Simulation summary

[GGA-PBEsol] Al2Hf6CN (space group C2/m, No. 12): volume = 16.6 Å³ per atom
[GGA-PBEsol] WTiIr2O8 (space group Immm): density of states within about 0.4 eV of the Fermi level = 0.333 states/eV per atom, shear modulus (Hill average) = 80.07 GPa, Young's modulus (Hill average) = 218.9 GPa, Poisson's ratio (Hill average) = 0.367, longitudinal speed of sound in a polycrystal = 6.302 km/s, transverse speed of sound in a polycrystal = 2.887 km/s
[GGA-PBE] PdAuSn8 (space group C2), Bi substituting for Sn (site 1 of 2), 1 in 24: density of states within about 0.4 eV of the Fermi level = 0.401 states/eV per atom
[GGA-PBE] magnesium zinc selenide MgZnSe2 (space group Cm, No. 8): lattice constant a = 7.174 Å, lattice constant b = 4.143 Å, lattice constant c = 13.59 Å, density = 4.073 g/cm³, mean distance to the nearest neighbour = 2.520 Å, mean distance from Se to its 4 nearest neighbours = 2.541 Å
[rigid-ion Morse (force field)] magnesium zinc oxide Mg3ZnO4 (space group P4/mmm, No. 123), (110) facet, 4.3 Å thick: surface energy = 1.07 J/m²
[GGA-PBE] barium iron sulfide BaFe2S3 (space group Cmcm, No. 63), (110) facet, 6.8 Å thick (remark: doubtful): surface energy = 0.33 J/m²
[SevenNet-l3i5 (machine-learned potential)] lanthanum indium tin germanide La4InSnGe4 (space group P4/m, No. 83), neutral vacancy on the lanthanum sublattice (V_La), 30-atom supercell, referenced to the pure elements: defect formation energy = 2.84 eV
[PBE+D3(BJ)] cadmium zinc oxide CdZn2O3 (space group P3m1, No. 156), neutral vacancy on the zinc sublattice (V_Zn) (site 2 of 2), 24-atom supercell, referenced to the pure elements (remark: doubtful: it includes the strain energy of another functional's geometry): defect formation energy = 5.67 eV
[HSEsol] HfZr3O8 (space group I-42m), Bi substituting for Zr (site 1 of 2), 16.7% Bi: calculated widest gap near the Fermi level = 3.566 eV, calculated gap between filled and empty levels = 0.925 eV, net spin moment of the cell = 1 μB, largest spin moment on one atom = 0.146 μB
[r2SCAN meta-GGA] (110)-oriented tetragonal silver indium sulfide surface, 4.2 Å thick: mean distance to the nearest neighbour = 2.419 Å, distance between the film's outermost nuclei = 3.027 Å, shortest distance between two atoms = 2.409 Å
[GGA-PBEsol] Fe-Ni compound Fe3Ni2 (space group R-3m, No. 166): net moment = 1.85 μB per atom [experiment: Fe0.6Ni0.4 (alloy, Fm-3m): saturation moment per atom = 1.8 μB (experimental value quoted from Swartzendruber et al.)]
[PW91] PdNb2Se5S, sheet (remark: doubtful: it includes the strain energy of another functional's geometry): energy of formation = -0.73 eV per atom
[GGA-PBEsol] Pb3ZrTi2O9 (space group Cmm2), Al substituting for Ti, 1 in 4 (remark: doubtful: it includes the strain energy of another functional's geometry): substitution energy = 3.06 eV
[GGA-PBE] CoFe (space group Cmmm), (100) surface, 5.6 Å film: surface energy = 2.52 J/m²
[HSE06 hybrid DFT] In6SbAs2P3 (space group P31m): calculated band gap = 0.57 eV
[RPBE] (001)-oriented B20 cobalt monosilicide surface (space group P213, No. 198), 11.0 Å thick (remark: doubtful: it includes the strain energy of another functional's geometry): surface energy = 1.67 J/m²
[GGA-PBE] magnesium zinc oxide MgZnO2 (space group R-3m, No. 166): lattice constant a = 3.042 Å, lattice constant c = 14.81 Å
[MACE-MPA-0 (machine-learned potential)] Mo3ReS8 (space group Pmm2), V substituting for Mo (site 1 of 3), 1 in 6 (remark: doubtful: it includes the strain energy of another functional's geometry): substitution energy = 0.41 eV
[r2SCAN meta-GGA] face-centered cubic palladium (remark: doubtful): density of states within about 0.4 eV of the Fermi level = 1.522 states/eV per atom
[DFT-LDA] GaAl4As5 (space group Imm2), neutral Ga interstitial, 30-atom cell, from the pure elements: defect formation energy = 2.75 eV
[r2SCAN meta-GGA] tungsten molybdenum silicide W2MoSi6 (space group C222, No. 21), (001) facet, 6.6 Å thick: work function = 4.30 eV
[PET-OMAD-S (machine-learned potential)] YCI (space group C2/m, No. 12) (remark: doubtful: it includes the strain energy of another functional's geometry): energy of formation = -0.99 eV per atom
[GGA-PBEsol] GeSi2 (space group P-3m1, No. 164), substitutional bismuth on the germanium site (Bi_Ge), biaxial ε_∥ = +1% in (0001) ({111} in cubic indices), 1/8 substitution (remark: doubtful): net spin moment of the cell = 0.306 μB, largest spin moment on one atom = 0.009 μB
[GGA-PBE] rock-salt ZnO (space group Fm-3m), neutral O interstitial, 32-atom cell: largest shift of a host atom = 0.703 Å